First-principles data

Formula; Space group; System; Theory; Remark; Result; experiment
cubic ordered Mg0.25Zn0.75O; P-43m; -3% [001] uniaxial strain; HSE06; -; calculated smallest direct gap 2.988 eV; Mg0.25Zn0.75O (alloy, wurtzite, P63mc): band gap = 3.8 eV (film, 300 K, optical absorption)
trigonal HfZrPtSe6; P3m1; [11-20]–[1-100] shear strain: +3.38%; HSEsol; -; calculated smallest direct gap 1.237 eV; -
orthorhombic CsAlSeS; Ama2; +1% [001] uniaxial strain; LDA; -; calculated smallest direct gap 3.033 eV; -
rhombohedral Rb2KAu3Sb2; R-3m; P = 2 GPa; HSE06; -; calculated smallest direct gap 1.702 eV; -
Li2PdF3Cl; Amm2; -; HSE06; -; calculated smallest direct gap 2.368 eV; -
rhombohedral SnCd4SeTe4; R3m; -; HSE06; -; calculated smallest direct gap 1.133 eV; -
tetragonal ordered Mg0.4Hg0.2Zn0.4Se; I-4m2; P = 1.5 GPa; SCAN; -; calculated smallest direct gap 1.393 eV; -
trigonal BaCu2GeS4; P3121; P = 2 GPa; HSE06; -; calculated smallest direct gap 2.577 eV; BaCu2GeS4 (P3121) at ambient pressure: band gap = 2.47 eV (powder)
rhombohedral SiCl3; R-3; -; rVV10; -; calculated smallest direct gap 4.828 eV; -
trigonal ordered In0.25Ga0.75P0.5Sb0.5; P3m1; cell parameters taken from InAl3P2Sb2; HISS; doubtful; calculated smallest direct gap 0.281 eV; -
orthorhombic MgTiO3; Pnma; cell parameters taken from MgSiO3; PBEsol; -; calculated smallest direct gap 2.561 eV; unstrained MgTiO3 (geikielite, R-3): band gap = 3.7 eV
Pb2SnBr6; R-3m; at 1 GPa; RS-DDH; -; calculated smallest direct gap 3.329 eV; -
As4S3O; P1; +3% biaxial strain in the (001) plane; N12-SX; -; calculated smallest direct gap 1.120 eV; -
tetragonal BeZnS2; P-4m2; -; WC; -; calculated smallest direct gap 3.085 eV; -
tetragonal ordered Hf0.5Ti0.5IrZnGa; P-4m2; -; r2SCAN; doubtful: the gap is so narrow that the bands may be crossed or inverted; calculated smallest direct gap 0.519 eV; -
tetragonal BeHgZn2Te4; P-4m2; -; M11-L; -; calculated smallest direct gap 2.058 eV; -
Cd4Zn3S7; R3m; -; revPBE0+SOC; -; calculated smallest direct gap 3.074 eV; -
chalcostibite CuSbS2; -; -; RS-DDH; -; calculated smallest direct gap 1.507 eV; smallest direct gap = 1.41 eV (orthorhombic chalcostibite, powder, UV-VIS-NIR diffuse reflectance)
monoclinic SrThBr6; C2/m; -; HSE06+D3(BJ); -; "calculated smallest direct gap 5.138 eV; hole mass (harmonic mean over directions) 1.707 m_e; shear modulus (Hill average) 7.97 GPa; Young's modulus (Hill average) 20.81 GPa; Poisson's ratio (Hill average) 0.305"; -
cubic ordered Ga0.75Al0.25N; P-43m; (001) biaxial strain, ε = +2.4%; DD-r2SCANH; -; calculated smallest direct gap 3.770 eV; Ga0.75Al0.25N (alloy, P63mc): band gap = 3.95 eV (film, 106 nm, 300 K, spectroscopic ellipsometry)
tetragonal AgSc2AsSe2; I-4m2; uniaxial [100] strain of +3%, laterally clamped; HSE06; -; "calculated smallest direct gap 2.403 eV; energy relative to the unstrained cell 5.866 meV/atom; uniaxial stress, positive in tension 2.097 GPa"; -
rhombohedral ordered Ge0.125Si0.875C; R3m; -; r2SCAN; -; calculated smallest direct gap 3.401 eV; -
alpha-SnS; Pnma; -; B1WC; -; calculated smallest direct gap 1.846 eV; smallest direct gap = 1.3 eV (orthorhombic, bulk)
tetragonal Li3AgBr4; I-42m; -; WC; -; calculated smallest direct gap 3.181 eV; -
trigonal MgZn2O3; P3m1; (0001) biaxial strain, ε = +2%; HSE06; -; calculated smallest direct gap 2.782 eV; MgZn2O3 (alloy, P63mc): band gap = 3.99 eV (film, optical transmission)
Na6Ga2As3P; Cm; on the lattice of Na6Al2As3P; HSE06; -; calculated smallest direct gap 1.508 eV; -
PbSi3CGe3; Pmm2; +1.2% biaxial strain in the (100) plane; HSE06; doubtful; calculated smallest direct gap 0.508 eV; -
Zr2SiGeO8; I-4m2; +2% biaxial strain in the (110) plane, other dimensions held; GW (G0W0 from HSE06); -; calculated smallest direct gap 7.300 eV; -
CsIrTe2; P-3m1; -; optB86b-vdW; -; calculated smallest direct gap 1.105 eV; -
rhombohedral YBiSbInO6; R3; P = 2 GPa; evGW@r2SCAN; -; calculated smallest direct gap 4.672 eV; -
tetragonal scheelite BiVO4; -; (110) biaxial strain, ε = +3%; HISS; -; calculated smallest direct gap 4.121 eV; -
orthorhombic GaAsO4; Cmmm; -; TPSSh; -; calculated smallest direct gap 2.009 eV; -